First-principles data

With HISS, we obtain for SnZnAg2S4 (I-4, tetragonal) a computed band gap Eg of 2.30 eV.

With HSE06, we obtain for Y2SrBaSe6 (Cm, monoclinic) a computed band gap Eg of 2.87 eV.

With HSE06, we obtain for MgCd2ZnS4 (Pmm2) a computed band gap Eg of 2.83 eV.

Calculations on Ru2MoW (Pmmm, orthorhombic) (at the lattice parameters of WMoPt2) with HSE06 yield a computed band gap Eg of 0.00 eV.

With HSE06, we obtain for CuPt3Mo4 (Cmm2, orthorhombic) (at the lattice parameters of Mo4Pt3Ag) a computed band gap Eg of 0.00 eV.

With r²SCAN, we obtain for 2H-CuScO2 a computed band gap Eg of 2.62 eV. In experiments on CuScO2 (phase not stated), the optical gap is 3.3 eV.

Calculations on NiSi2 (Cmce) with HSE06 yield a computed band gap Eg of 0.00 eV.

With HSE06, we obtain for CuNaC2 (P4/mmm, tetragonal) (+1% isotropic strain within the (110) plane) a computed band gap Eg of 2.07 eV.

Calculations on MgZnO2 (P-6m2) (+3% biaxial strain in the (10-10) plane) with PBEsol yield a computed band gap Eg of 1.24 eV. In experiments on MgZnO2 (alloy, P63mc), the band gap is 4.5 eV (film).

With rev-vdW-DF2, we obtain for KNa2N9 (C2/m) a computed band gap Eg of 4.13 eV.

With SCAN+rVV10, we obtain for Pt2VSe4Te2 (C2/m, monoclinic) a computed band gap Eg of 0.00 eV.

With LDA, we obtain for Zn4As2IBr (I-4, tetragonal) (+1.6% equibiaxial strain in (100), other strain components zero) a computed band gap Eg of 1.02 eV.

Calculations on YScCS (P-6m2) with HSE06 (remark: doubtful) yield a computed band gap Eg of 0.57 eV.

Calculations on wurtz-stannite ZnCu2SiS4 with TM yield a computed band gap Eg of 1.51 eV. In the lab, ZnCu2SiS4 (Pmn21) shows a band gap of 3.04 eV (orthorhombic, wurtzite-derived).

Calculations on K5H4F (R-3m) (+3.6% shear strain between [0001] and [11-20]) with HSE06 yield a computed band gap Eg of 4.50 eV.

With r²SCAN, we obtain for Lu4Ba3O9 (R3, rhombohedral) (strained +2.25% in shear between [1-100] and [0001]) a computed band gap Eg of 3.95 eV. In experiments on unstrained Lu4Ba3O9 (R3), the band gap is 5.64 eV (powder, diffuse reflectance).

Calculations on CsRbSe (P4/nmm) (on the lattice of CsKSe) with r²SCAN+rVV10 yield a computed band gap Eg of 2.42 eV.

Calculations on CuSr2 (Pnnm, orthorhombic) with HSE06 yield a computed band gap Eg of 0.00 eV.

With HISS, we obtain for AgTi6Ge (P-6m2, hexagonal) (at the lattice parameters of Ti6AgSn) a computed band gap Eg of 0.00 eV.

With PBEsol, we obtain for GaIn2As2Sb (P3m1, trigonal) a computed band gap Eg of 0.00 eV.

With HSE06, we obtain for Ru5Ta (Cmmm, orthorhombic) (at the lattice parameters of TaNi5) a computed band gap Eg of 0.00 eV.

Calculations on Ca3AlO (Pm-3m) (-1% uniaxial strain along [110]) with HSE03 yield a computed band gap Eg of 0.00 eV.

Calculations on Mo5Al (Cmmm) with HSE06 yield a computed band gap Eg of 0.00 eV.

With HSE06, we obtain for LaBrClI (Pm, monoclinic) (strained +2.25% in shear between [100] and [010]) a computed band gap Eg of 3.92 eV.